crystal  space group  system  functional  remark  result  observed
monoclinic ordered Ga0.25Al0.75N  Cm  under biaxial strain of -0.75% in the (001) plane  MACE-MPA-0+D3(BJ) (machine-learned potential)  -  volume per atom 10.6 A^3/atom  -
BiSbSe2Te  -  2D form  DFT (PBE)  -  calculated lowest direct bandgap 1.234 eV  -
tetragonal SnTiSr2O6  I4/m  +1.5% axial strain in the [001] direction  DFT (LDA)  -  CBM effective mass 0.57 mₑ  -
rhombohedral ordered Ta0.5Nb0.5C  R-3m  (0001) in-plane biaxial strain of -1.5%, no out-of-plane cell relaxation  DFT (LDA)  -  calculated E_g 0.00 eV  -
Bi  P63/mmc  -  DFT (r2SCAN)  -  near-Fermi-level density of states (DOS, window half-width ≈ 0.2 eV) 0.603 states/eV per atom; mean carrier speed at the Fermi energy 12.53 10⁵ m/s  -
hcp Cu  P6_3/mmc  -  DFT (r2SCAN)  -  near-Fermi-level density of states (DOS, window half-width ≈ 0.2 eV) 0.299 states/eV per atom  -
CdZnTe2  P-4m2  -3% biaxial strain in the (001) plane  SevenNet-0 (machine-learned potential)  -  volume per atom 32.1 A^3/atom  -
monoclinic NiPS3  C2/m  under biaxial strain of +3% in the (001) plane  PBEsol+U  -  magnetization M 0.00 μB/atom  -
rock-salt YP  Fm-3m  -  DFT (PBE)  -  near-Fermi-level density of states (DOS, window half-width ≈ 0.2 eV) 0.106 states/eV per atom; Hill shear modulus 59.88 GPa; Young's modulus E in the Hill approximation 145.9 GPa; C11 201.8 GPa; C12 28.53 GPa; C44 46.60 GPa  -
hexagonal SnGa2  P6_3/mmc  -  RPBE  doubtful  near-Fermi-level density of states (DOS, window half-width ≈ 0.2 eV) 0.359 states/eV per atom  -
orthorhombic GaInAsSb  Pmm2  (010) in-plane biaxial strain of +1.5%, no out-of-plane cell relaxation  DFT (PBEsol)  -  calculated E_g 0.00 eV  -
rhombohedral AgMg  R-3m  under biaxial strain of -1.5% in the (0001) plane  EAM (force field)  doubtful: it relaxed to a cell whose proportions differ from the given one's by over 8%  volume per atom 19.1 A^3/atom  unstrained AgMg (Pm-3m): volume = 18.16 Å³/atom (diffraction)